Calculated properties

r²SCAN predicts that La3Pt3Bi4 (I-43d) (+2% biaxial strain in the (001) plane) has a mean atomic volume of 27 Å³ per atom.

HSE06 gives HfTi2PdNi3P4 (Pm) (at 6 GPa) a mean atomic volume of 14 Å³ per atom.

r²SCAN predicts that MgCa$_3$S$_4$ (Cmmm, no. 65) has a mean atomic volume of 22 Å³ per atom.

PET-OMAD-S (machine-learned potential) predicts that low-temperature monoclinic BaBiO3 (P21/c) has a mean atomic volume of 16 Å³ per atom. When BaBiO3 (P21/c) is measured, the volume is 16.36 Å³/atom (diffraction).

OFR2 gives ZnHg$_5$Se$_5$Te (P3, no. 143) (+1% (0001) biaxial strain) a mean atomic volume of 29 Å³ per atom.

PET-OMat-S+D3(BJ) (machine-learned potential) predicts that Zr2TiPd2Ni2As4 (Pm) (+3% biaxial strain in the (001) plane) has a mean atomic volume of 17 Å³ per atom.

CHGNet 0.3.0 (machine-learned potential) predicts that La3B2C2N2 (C2/m) has a mean atomic volume of 16 Å³ per atom.

GGA-PBEsol predicts that Al$_7$P$_4$Sb$_3$ (R3, no. 146) (-3% (11-20) biaxial strain) has a mean atomic volume of 23 Å³ per atom.

vdW-DF-cx gives Al$_3$CuPt$_4$ (P2/m, no. 10) a mean atomic volume of 14 Å³ per atom.

SevenNet-l3i5 (machine-learned potential) gives ZnSr$_2$O$_3$ (P-3m1, no. 164) a mean atomic volume of 15 Å³ per atom.

r²SCAN gives HfLaNO$_2$ (Pmma, no. 51) (under 5 GPa) a mean atomic volume of 14 Å³ per atom.

SevenNet-l3i5 (machine-learned potential) gives LaO$_2$ (I4$_1$/amd, no. 141) a mean atomic volume of 21 Å³ per atom.

HSE06 gives ZrCdSi$_2$O$_7$ (C2, no. 5) (uniaxial strain ε = -4.5% along [100]) a mean atomic volume of 12 Å³ per atom.

r²SCAN gives Ni$_7$Pt (P-6m2, no. 187) a mean atomic volume of 11 Å³ per atom.

MACE-MPA-0 (machine-learned potential) predicts that USrBa$_2$O$_6$ (R-3, no. 148) has a mean atomic volume of 18 Å³ per atom.

SevenNet-0 (machine-learned potential) predicts that Pb3SnSeSTe2 (Pm, No. 6) (Pm ordered phase, 20% dissimilar pairs) has a mean atomic volume of 31 Å³ per atom.

GGA-PBEsol predicts that MnAg$_2$BaO$_4$ (I222, no. 23) has a mean atomic volume of 15 Å³ per atom.

r2SCAN+rVV10 gives C$_{12}$H$_{11}$Cl$_3$CoN$_6$ (P-1, no. 2) (under 2 GPa) a mean atomic volume of 10 Å³ per atom. As measured, C12H11Cl3CoN6 (P-1) at ambient pressure has a volume of 11.87 Å³/atom (100 K, diffraction).

EAM (force field) gives MoW (Cmm2, no. 35) (+3% (001) biaxial strain) a mean atomic volume of 16 Å³ per atom.

r²SCAN predicts that PdSrO$_3$ (P6$_3$/mmc, no. 194) has a mean atomic volume of 14 Å³ per atom.

r²SCAN predicts that Ga$_2$In$_3$As$_2$Sb$_3$ (R3m, no. 160) has a mean atomic volume of 30 Å³ per atom.

SCAN gives CsIrS2 (P63/mmc, No. 194) a mean atomic volume of 22 Å³ per atom.

optPBE-vdW predicts that Ag$_4$HfSc$_3$ (P4/mmm, no. 123) has a mean atomic volume of 20 Å³ per atom.

HSE06+D3 predicts that C14H14Cl2N2O4Pt (C2/c) (at 4.5 GPa) has a mean atomic volume of 9 Å³ per atom. In experiments on C14H14Cl2N2O4Pt (C2/c) at ambient pressure, the volume is 10.99 Å³/atom (150 K, diffraction).

r²SCAN predicts that InPt$_4$La$_2$Si$_3$ (P-4m2, no. 115) (+2% (001) biaxial strain) has a mean atomic volume of 20 Å³ per atom.

HSE06 gives Mo$_2$Hf$_3$C$_3$N$_2$ (I4/mmm, no. 139) a mean atomic volume of 11 Å³ per atom.

rev-vdW-DF2 predicts that AgCaTeI (R-3m, no. 166) has a mean atomic volume of 32 Å³ per atom.

MACE-MPA-0 (machine-learned potential) predicts that In$_4$GaAsSb$_4$ (Cm, no. 8) has a mean atomic volume of 33 Å³ per atom.

PET-OMAD-S (machine-learned potential) predicts that Hf$_2$SiGe (Pmmm, no. 47) has a mean atomic volume of 18 Å³ per atom.

EAM (force field) gives Ni$_4$Fe$_3$Co (P4/mmm, no. 123) a mean atomic volume of 11 Å³ per atom.

r²SCAN predicts that TiVCSi (P-3m1) (-2.4% uniaxial strain along [0001]) has a mean atomic volume of 12 Å³ per atom.

optPBE-vdW gives SnCdAsSb (Cc, no. 9) (uniaxial strain ε = -2% along [001]) a mean atomic volume of 33 Å³ per atom.